DFT results

With DFT (PBEsol), we obtain for BaZrCu in P4/nmm, no. 129 (at the lattice parameters of BaZrPt) a phonon-induced electrical resistivity parallel to the basal plane at 300 K of 75.76 μΩ cm, a c-axis electron-phonon resistivity at 300 K of 169.1 μΩ cm, an electron-phonon coupling constant λ of 0.820 and a 300 K electron mean free path of 1.821 nm.
Calculations on NbPt2Zn3 in P4/mmm, no. 123 (at the lattice parameters of NbNi2Zn3) with r2SCAN meta-GGA yield a phonon-induced electrical resistivity parallel to the basal plane at 300 K of 7.310 μΩ cm, a c-axis electron-phonon resistivity at 300 K of 9.910 μΩ cm, an electron-phonon coupling constant λ of 0.223 and a 300 K electron mean free path of 24.28 nm.
Calculations on Cu6InGa in P-6m2 with r2SCAN meta-GGA yield a phonon-induced electrical resistivity parallel to the basal plane at 300 K of 6.399 μΩ cm, a c-axis electron-phonon resistivity at 300 K of 4.585 μΩ cm, an electron-phonon coupling constant λ of 0.322 and a 300 K electron mean free path of 15.21 nm.
With DFT (PBEsol), we obtain for Ir2ZnGa in P4/mmm, no. 123 (at the lattice parameters of Ir2ZnAl) a phonon-induced electrical resistivity parallel to the basal plane at 300 K of 2.898 μΩ cm, a c-axis electron-phonon resistivity at 300 K of 3.099 μΩ cm, an electron-phonon coupling constant λ of 0.118 and a 300 K electron mean free path of 38.41 nm.
With DFT (PBEsol), we obtain for ZrCu6Al in P4/mmm, no. 123 (at the lattice parameters of ZrNi6Al) a phonon-induced electrical resistivity parallel to the basal plane at 300 K of 29.01 μΩ cm, a c-axis electron-phonon resistivity at 300 K of 73.44 μΩ cm, an electron-phonon coupling constant λ of 0.478 and a 300 K electron mean free path of 3.897 nm.
Calculations on PtNiSi in P3m1, no. 156 with r2SCAN meta-GGA yield a phonon-induced electrical resistivity parallel to the basal plane at 300 K of 10.13 μΩ cm, a c-axis electron-phonon resistivity at 300 K of 11.57 μΩ cm, an electron-phonon coupling constant λ of 0.240 and a 300 K electron mean free path of 12.52 nm. Measurements on PtNiSi (P-62m) find a resistivity of 273 μΩ cm (polycrystal, 300 K, four-probe).
With r2SCAN meta-GGA, we obtain for CoCuW2P4 in P-3m1 a phonon-induced electrical resistivity parallel to the basal plane at 300 K of 27.29 μΩ cm, a c-axis electron-phonon resistivity at 300 K of 90.66 μΩ cm, an electron-phonon coupling constant λ of 0.402 and a 300 K electron mean free path of 5.226 nm.
Calculations on Mg6GaSn in P4/mmm with r2SCAN meta-GGA yield a phonon-induced electrical resistivity parallel to the basal plane at 300 K of 8.587 μΩ cm, a c-axis electron-phonon resistivity at 300 K of 9.052 μΩ cm, an electron-phonon coupling constant λ of 0.419 and a 300 K electron mean free path of 13.12 nm.
Calculations on Zn3Ag in P-6m2, no. 187 with DFT (PBEsol) yield a phonon-induced electrical resistivity parallel to the basal plane at 300 K of 6.369 μΩ cm, a c-axis electron-phonon resistivity at 300 K of 5.338 μΩ cm, an electron-phonon coupling constant λ of 0.354 and a 300 K electron mean free path of 17.31 nm. Experiment gives Ag0.25Zn0.75 (alloy, P63/mmc) an electron–phonon coupling constant of 0.312.
Calculations on SrAgGa3 in I4mm, no. 107 with r2SCAN meta-GGA yield a phonon-induced electrical resistivity parallel to the basal plane at 300 K of 14.35 μΩ cm, a c-axis electron-phonon resistivity at 300 K of 21.20 μΩ cm, an electron-phonon coupling constant λ of 0.505 and a 300 K electron mean free path of 8.409 nm.
Calculations on YPd2Al3 in P6/mmm, no. 191 (at the lattice parameters of YCu2Al3) with DFT (PBEsol) yield a phonon-induced electrical resistivity parallel to the basal plane at 300 K of 18.31 μΩ cm, a c-axis electron-phonon resistivity at 300 K of 11.00 μΩ cm, an electron-phonon coupling constant λ of 0.429 and a 300 K electron mean free path of 9.218 nm.
With DFT (PBEsol), we obtain for Sr5Mg in R32 (remark: doubtful) a phonon-induced electrical resistivity parallel to the basal plane at 300 K of 144.8 μΩ cm, a c-axis electron-phonon resistivity at 300 K of 71.96 μΩ cm, an electron-phonon coupling constant λ of 0.353 and a 300 K electron mean free path of 4.909 nm.
Calculations on Ta2WVP4 in P-6m2, no. 187 with r2SCAN meta-GGA yield a phonon-induced electrical resistivity parallel to the basal plane at 300 K of 27.93 μΩ cm, a c-axis electron-phonon resistivity at 300 K of 28.64 μΩ cm, an electron-phonon coupling constant λ of 0.246 and a 300 K electron mean free path of 9.197 nm.
Calculations on Zr2CSn in R-3m (on the lattice of Ti2CSn) with DFT (PBEsol) yield a phonon-induced electrical resistivity parallel to the basal plane at 300 K of 10.80 μΩ cm, a c-axis electron-phonon resistivity at 300 K of 17.22 μΩ cm, an electron-phonon coupling constant λ of 0.299 and a 300 K electron mean free path of 12.73 nm.
With DFT (PBEsol), we obtain for LaPtZnAl2 in I4mm (on the lattice of SrPtZnAl2) a phonon-induced electrical resistivity parallel to the basal plane at 300 K of 21.59 μΩ cm, a c-axis electron-phonon resistivity at 300 K of 38.65 μΩ cm, an electron-phonon coupling constant λ of 0.463 and a 300 K electron mean free path of 5.699 nm.
Calculations on Nb2W2VC5 in P3m1 with r2SCAN meta-GGA yield a phonon-induced electrical resistivity parallel to the basal plane at 300 K of 58.19 μΩ cm, a c-axis electron-phonon resistivity at 300 K of 239.9 μΩ cm, an electron-phonon coupling constant λ of 1.332 and a 300 K electron mean free path of 2.066 nm.
Calculations on SrZnIn2Sn in I4mm, no. 107 with r2SCAN meta-GGA yield a phonon-induced electrical resistivity parallel to the basal plane at 300 K of 28.13 μΩ cm, a c-axis electron-phonon resistivity at 300 K of 65.28 μΩ cm, an electron-phonon coupling constant λ of 0.434 and a 300 K electron mean free path of 9.190 nm.
Calculations on Ta2TiMoP4 in P3m1, no. 156 with r2SCAN meta-GGA (remark: doubtful) yield a phonon-induced electrical resistivity parallel to the basal plane at 300 K of 56.13 μΩ cm, a c-axis electron-phonon resistivity at 300 K of 69.39 μΩ cm, an electron-phonon coupling constant λ of 0.205 and a 300 K electron mean free path of 6.714 nm.
With DFT (PBEsol), we obtain for HfMg in P4/nmm, no. 129 a phonon-induced electrical resistivity parallel to the basal plane at 300 K of 15.35 μΩ cm, a c-axis electron-phonon resistivity at 300 K of 31.40 μΩ cm, an electron-phonon coupling constant λ of 0.278 and a 300 K electron mean free path of 13.34 nm.
With r2SCAN meta-GGA, we obtain for YIrPO in P4/nmm a phonon-induced electrical resistivity parallel to the basal plane at 300 K of 30.21 μΩ cm, a c-axis electron-phonon resistivity at 300 K of 1096 μΩ cm, an electron-phonon coupling constant λ of 0.502 and a 300 K electron mean free path of 5.534 nm.
Calculations on Mg2Pt5Cu in I4/mmm, no. 139 with r2SCAN meta-GGA yield a phonon-induced electrical resistivity parallel to the basal plane at 300 K of 9.809 μΩ cm, a c-axis electron-phonon resistivity at 300 K of 10.72 μΩ cm, an electron-phonon coupling constant λ of 0.320 and a 300 K electron mean free path of 10.76 nm.
Calculations on HfZrVN2 in R3m, no. 160 with r2SCAN meta-GGA yield a phonon-induced electrical resistivity parallel to the basal plane at 300 K of 57.88 μΩ cm, a c-axis electron-phonon resistivity at 300 K of 23.14 μΩ cm, an electron-phonon coupling constant λ of 0.620 and a 300 K electron mean free path of 3.639 nm.
With r2SCAN meta-GGA, we obtain for TiNi2Si in P6_3/mmc, no. 194 (at the lattice parameters of ScNi2Si) a phonon-induced electrical resistivity parallel to the basal plane at 300 K of 46.09 μΩ cm, a c-axis electron-phonon resistivity at 300 K of 171.9 μΩ cm, an electron-phonon coupling constant λ of 0.696 and a 300 K electron mean free path of 3.973 nm.
With DFT (PBEsol), we obtain for V2PdAuS4 in P-3m1 (remark: doubtful) a phonon-induced electrical resistivity parallel to the basal plane at 300 K of 52.88 μΩ cm, a c-axis electron-phonon resistivity at 300 K of 480.1 μΩ cm, an electron-phonon coupling constant λ of 0.249 and a 300 K electron mean free path of 4.600 nm.
With r2SCAN meta-GGA, we obtain for Sr2CuGa3 in P-6m2, no. 187 a phonon-induced electrical resistivity parallel to the basal plane at 300 K of 26.57 μΩ cm, a c-axis electron-phonon resistivity at 300 K of 156.3 μΩ cm, an electron-phonon coupling constant λ of 0.539 and a 300 K electron mean free path of 3.977 nm.
With r2SCAN meta-GGA, we obtain for IrRh2 in I4/mmm, no. 139 a phonon-induced electrical resistivity parallel to the basal plane at 300 K of 5.317 μΩ cm, a c-axis electron-phonon resistivity at 300 K of 6.411 μΩ cm, an electron-phonon coupling constant λ of 0.409 and a 300 K electron mean free path of 7.729 nm.
With r2SCAN meta-GGA, we obtain for Sr2PdCuAs2 in P-6m2, no. 187 (remark: doubtful) a phonon-induced electrical resistivity parallel to the basal plane at 300 K of 17.98 μΩ cm, an electron-phonon coupling constant λ of 0.278 and a 300 K electron mean free path of 12.46 nm.
With r2SCAN meta-GGA, we obtain for CaRu2SiGe in I4mm (on the lattice of CaCo2SiGe) a phonon-induced electrical resistivity parallel to the basal plane at 300 K of 18.93 μΩ cm, a c-axis electron-phonon resistivity at 300 K of 37.65 μΩ cm, an electron-phonon coupling constant λ of 0.442 and a 300 K electron mean free path of 5.028 nm.
Calculations on Ti2NP in P6_3/mmc, no. 194 with r2SCAN meta-GGA yield a phonon-induced electrical resistivity parallel to the basal plane at 300 K of 21.64 μΩ cm, a c-axis electron-phonon resistivity at 300 K of 21.19 μΩ cm, an electron-phonon coupling constant λ of 0.148 and a 300 K electron mean free path of 14.92 nm.
With r2SCAN meta-GGA, we obtain for CdAu2Al in P4/mmm, no. 123 a phonon-induced electrical resistivity parallel to the basal plane at 300 K of 11.61 μΩ cm, a c-axis electron-phonon resistivity at 300 K of 12.39 μΩ cm, an electron-phonon coupling constant λ of 0.609 and a 300 K electron mean free path of 10.34 nm.
Calculations on Ga2NP in P3m1 with DFT (PBEsol) (remark: doubtful) yield a phonon-induced electrical resistivity parallel to the basal plane at 300 K of 48.21 μΩ cm, a c-axis electron-phonon resistivity at 300 K of 66.74 μΩ cm, an electron-phonon coupling constant λ of 0.194 and a 300 K electron mean free path of 21.01 nm.
With r2SCAN meta-GGA, we obtain for Zr4AgAl3 in I4/mmm, no. 139 a phonon-induced electrical resistivity parallel to the basal plane at 300 K of 35.78 μΩ cm, a c-axis electron-phonon resistivity at 300 K of 130.3 μΩ cm, an electron-phonon coupling constant λ of 0.744 and a 300 K electron mean free path of 3.110 nm.